{"formula": "ErPtSi", "sg": "Pnma", "case": "(101) surface", "xc": "r²SCAN", "vacuum work function [eV]": 3.14}
{"formula": "tetragonal MoB", "case": "(001) face", "xc": "r²SCAN", "vacuum work function [eV]": 4.59}
{"formula": "Sc2Pt3Si5", "sg": "Ibam", "case": "(121) surface", "xc": "r²SCAN", "vacuum work function [eV]": 3.83}
{"formula": "Hf₃NiC", "sg": "No. 63", "case": "(130) face, treated as non-magnetic", "xc": "r²SCAN", "vacuum work function [eV]": 3.93}
{"formula": "TiPd₅Si", "sg": "No. 123", "case": "(101) face", "xc": "r²SCAN", "vacuum work function [eV]": 4.53}
{"formula": "moncheite (PtTe₂)", "case": "(0001) face", "experiment": "PtTe2 (1T, P-3m1): work function 4.65 eV (single crystal, (001) face, ultraviolet photoelectron spectroscopy)", "xc": "rev-vdW-DF2", "vacuum work function [eV]": 4.63}
{"formula": "Ni₂Ge", "sg": "No. 62", "case": "(101) face, treated as non-magnetic", "xc": "r²SCAN", "vacuum work function [eV]": 4.84}
{"formula": "HfMoAl", "sg": "No. 63", "case": "(101) face", "xc": "r²SCAN", "vacuum work function [eV]": 4.08}